Calculations on NaH3Si2O6 (space group Fdd2) with DFT (r2SCAN) yield an a-axis length of 15.95 Å, a unit-cell parameter b of 18.21 Å, a lattice parameter c of 7.115 Å, a crystallographic density Dx of 2.291 g cm⁻³, an average nearest-neighbor distance of 1.405 Å and a mean interatomic distance between sodium and its 5 nearest neighbouring atoms of 2.373 Å. Experiment gives it a = 15.979, b = 18.25, c = 7.16 Å (on the paper's own axes) and a density of 2.26 g/cm³ (grumantite, X-ray density from cell).